First-principles data

Task: estimate the PBEsol result for HfNiPb in F-43m, #216.
Answer: density 12.86 g/cm³, mean distance to the nearest neighbour 2.651 Å, lattice constant a 6.123 Å and mean distance from the Pb site to its 4 nearest neighbours 2.651 Å

Task: estimate the PBE result for Lu2V17C3 in R-3m, #166.
Answer: magnetic moment 0.00 μB/atom

Q: What does PBEsol give for TaVWC2 in R3m, #160?
A: The density is 12.95 g/cm³, the mean distance to the nearest neighbour is 2.106 Å, the lattice constant a is 3.020 Å, the lattice constant c is 21.43 Å and the mean distance from the Ta site to its 3 nearest neighbours is 2.139 Å.

Task: estimate the LDA result for delafossite PdCoO2 in R-3m, #166 (-1% (0001) biaxial strain).
Answer: strain normal to the (0001) plane 0.574 %

Task: estimate the PBE result for CaCu5-type LaCo5.
Answer: volume 14.5 Å³/atom
In the lab, LaCo5 (P6/mmm) shows a volume of 14.96 Å³/atom (diffraction).

Task: estimate the MACE-MPA-0 (machine-learned potential) result for CdMgSSe in P3m1, #156 (+1% (11-20) biaxial strain).
Answer: volume 27.0 Å³/atom

Task: estimate the LDA result for Si2CO6 in C222.
Answer: electron effective mass 1.66 m_e

Task: estimate the HSE06 result for HfTiO4 (hafnium titanate) in Pmn21, #31.
Answer: calculated smallest direct gap 5.101 eV

Q: What does r2SCAN give for Rb2LiLuCl6 in R-3m?
A: The calculated smallest direct gap is 5.858 eV.

Task: estimate the r2SCAN+rVV10 result for an ultrathin sheet of GeSe (germanium selenide).
Answer: electron affinity 3.27 eV

Q: What does AM05 give for ZrO2 (zirconium dioxide) in P42/nmc, #137?
A: The calculated band gap is 3.97 eV.
When ZrO2 (P42/nmc) is measured, the band gap is 5.8 eV (tetragonal).

Q: What does PBEsol give for Mn2CoNi in P4/mmm, #123?
A: The magnetic moment is 2.16 μB/atom.

Task: estimate the B3LYP result for LuScSi2O7 in C2, #5 (+1.6% (010) biaxial strain).
Answer: calculated band gap 6.93 eV

Q: What does PBE give for Cs2IBr in Fm-3m, #225 (+1.6% biaxial (001) strain at constant perpendicular cell length) (remark: without LO-TO splitting)?
A: The highest zone-center phonon is 58 cm-1.

Q: What does r2SCAN give for MnPdPt3Ni3 in P4mm, #99 (remark: doubtful: it includes the strain energy of another functional's geometry)?
A: The formation energy is -0.18 eV/atom.

Task: estimate the LDA result for Ge2SiC in P3m1 (+1.5% biaxial strain in the (0001) plane).
Answer: energy relative to the unstrained cell 3.970 meV/atom and mean in-plane stress, positive in tension 3.034 GPa

Task: estimate the revTPSS result for MnVBiSb in P3m1, #156 (pressure: 2 GPa).
Answer: density of states within about 0.2 eV of the Fermi level 0.740 states/eV per atom, spin polarisation near the Fermi level 33.57 % and largest spin moment on one atom 3.080 μB

Task: estimate the PBE result for Mg2Ir5NiB2 in P4/mbm, #127.
Answer: lattice constant a 9.380 Å and lattice constant c 2.929 Å

Task: estimate the HSE06 result for AlTaO4 in P-4m2.
Answer: calculated band gap 4.62 eV

Task: estimate the PBE result for NiAl2 in P-3m1, #164 (remark: doubtful: it includes the strain energy of another functional's geometry).
Answer: formation energy -0.30 eV/atom

Q: What does rigid-ion Morse (force field) give for Mg3ZnO4 in Pm-3m, #221?
A: The shear modulus (Hill average) is 103.5 GPa, the Young's modulus (Hill average) is 258.8 GPa, the energy relative to the P4/mmm structure is 0.59 meV/atom, the Poisson's ratio (Hill average) is 0.251, the longitudinal speed of sound in a polycrystal is 8.346 km/s and the transverse speed of sound in a polycrystal is 4.816 km/s.

Task: estimate the MACE-MPA-0 (machine-learned potential) result for CuZn4As3 in P-6m2, #187 (remark: doubtful: it relaxed to a cell whose proportions differ from the given one's by over 8%).
Answer: volume 19.4 Å³/atom

Task: estimate the MACE-MPA-0 (machine-learned potential) result for Ge3Si3N8 in P-6, #174 (pressure: 10 GPa).
Answer: volume 11.1 Å³/atom

Q: What does r2SCAN give for FeCo2Pt in Fm-3m, #225?
A: The magnetic moment is 1.83 μB/atom.